Calculated properties

Q: What does HSE06+D3(BJ) give for Zr3S2Te2Se2 (space group P1) (P1 order with 40% unlike pairs)?
A: The calculated band gap is 0.58 eV.

Q: What does HSE12 give for ZrHf₂Se₄Te₂ (space group C2/m)?
A: The calculated smallest direct gap is 0.935 eV.

Task: estimate the EAM (force field) result for W₂Ti (space group P6₃/mmc).
Answer: bulk modulus 174 GPa

Task: estimate the SOGGA result for WMo₂Ge₂ (space group P4/mbm).
Answer: volume 14.9 Å³ per atom

Q: What does DFT-PBEsol give for SnCe₃La₃Mg (space group P-4m2) (biaxially strained by +3% in the (110) plane)?
A: The magnetic moment is 0.36 μB per atom.

Task: estimate the DFT-PBEsol result for W7Ni (space group Im-3m).
Answer: density 18.44 g/cm³, mean distance to the nearest neighbour 2.700 Å, lattice constant a 6.235 Å and mean distance from the W site to its 8 nearest neighbours 2.700 Å

Task: estimate the PET-OMAD-S (machine-learned potential) result for Pd5TlSb (space group P4/mmm).
Answer: volume 17.2 Å³ per atom

Q: What does mTASK give for an isolated sheet of MoWS₃Se (in-plane uniaxial ε = -1%, ⊥ shortest lattice translation)?
A: The calculated band gap is 1.95 eV.

Task: estimate the hybrid DFT (HSE06) result for monoclinic Cu2GeS3 (space group Cc) (-3% biaxial strain in the (100) plane).
Answer: calculated band gap 1.62 eV
Experimentally, unstrained Cu2GeS3 (Cc) has a band gap of 1.59 eV (exciton photoluminescence).

Q: What does BEEF-vdW give for Au₄AgBa₂Sb₃ (space group P-4m2) (remark: doubtful: it includes the strain energy of another functional's geometry)?
A: The formation energy is -0.55 eV per atom.

Task: estimate the CHGNet 0.3.0 (machine-learned potential) result for In₅CN₄ (space group I4/m) (biaxially strained by +0.75% in the (110) plane).
Answer: energy relative to the unstrained cell 0.660 meV/atom and mean in-plane stress, positive in tension 0.893 GPa

Q: What does r2SCAN+D3(BJ) give for HgB₂C₈N₈ (space group P-3m1) (under an applied pressure of 1.5 GPa)?
A: The volume is 15.3 Å³ per atom.

Q: What does vdW-DF-cx give for Ga₃In₂P₄As (space group Cm) (under an applied pressure of 2 GPa)?
A: The hole mass (harmonic mean over directions) is 0.172 m_e.

Task: estimate the DFT (r2SCAN) result for scheelite NbYO₄.
Answer: calculated band gap 4.33 eV
In experiments on NbYO4 (monoclinic fergusonite, C2/c), the band gap is 4.56 eV (powder, 300 K, diffuse reflectance).

Task: estimate the SevenNet-0 (machine-learned potential) result for PtAuO2 (space group P2/m).
Answer: formation energy -0.22 eV per atom

Task: estimate the HSEsol result for Kr (space group Fm-3m) (remark: doubtful: the result may owe much to the strain of another method's geometry).
Answer: hole mass (harmonic mean over directions) 2.826 m_e

Task: estimate the hybrid DFT (HSE06) result for MgCd4S3Te2 (space group R3m).
Answer: lattice constant a 4.329 Å, lattice constant c 53.32 Å, density 4.751 g/cm³, mean distance to the nearest neighbour 2.613 Å, shortest distance from S to its first shell of neighbours 2.539 Å and longest distance from S to its first shell of neighbours 2.610 Å

Q: What does DFT-PBEsol give for CdGe₃Se₂Te₂ (space group R3m) (remark: doubtful: the gap is so narrow that the bands may be inverted)?
A: The electron effective mass is 0.12 electron masses.

Q: What does TASK give for InS (space group P6₃/mmc)?
A: The electron effective mass is 0.27 electron masses.
In the lab, InS (orthorhombic, Pnnm) shows an electron mass of 0.4 m_e.

Task: estimate the LAK result for GaScBr₆ (space group Fm-3m) (remark: doubtful).
Answer: electron effective mass 0.46 electron masses

Task: estimate the rVV10 result for Sr2Pd4As3Pb (space group P-4m2) (-2.25% biaxial strain in the (110) plane).
Answer: volume 21.9 Å³ per atom

Q: What does DFT-PBEsol give for ZrTi3Co2Ni2Ge4 (space group Pm) (at 1.5 GPa)?
A: The calculated band gap is 0.00 eV.

Task: estimate the DFT-PBEsol result for Ag3NO3Se (space group R3c) (+1.5% uniaxial strain along [1-100], other dimensions held).
Answer: calculated smallest direct gap 0.691 eV

Task: estimate the rSCAN result for InHg₂LiSe₂S₂ (space group P-4).
Answer: electron effective mass 0.14 electron masses

Q: What does hybrid DFT (HSE06) give for TaNbRh6 (space group P4/mmm) (-1.5% biaxial strain in the (001) plane)?
A: The density of states within about 0.2 eV of the Fermi level is 0.334 states/eV per atom.

Task: estimate the DFT (LDA) result for AlPSiS (space group P3m1).
Answer: formation energy -0.57 eV per atom

Q: What does DFT-PBEsol give for Ga₆FeGe₂ (space group P-62m)?
A: The volume is 16.3 Å³ per atom.

Q: What does r2SCAN+SOC give for Ti3MoIn2 (space group Cmmm)?
A: The volume is 17.8 Å³ per atom.

Task: estimate the hybrid DFT (HSE06) result for In₂Ag₆Au₃ (space group C2/m).
Answer: volume 18.3 Å³ per atom

Q: What does rVV10 give for CH₄ (space group I-43m) (under an applied pressure of 1.5 GPa) (remark: doubtful: two programs disagree under rVV10)?
A: The hole mass (harmonic mean over directions) is 1.513 m_e.

Task: estimate the r2SCAN-L result for SbIr₇ (space group Fm-3m).
Answer: density of states within about 0.4 eV of the Fermi level 0.740 states/eV per atom

Q: What does hybrid DFT (HSE06) give for Cu₂SiSe₃ (space group Cc) (biaxially strained by -0.8% in the (010) plane)?
A: The electron effective mass is 0.16 electron masses.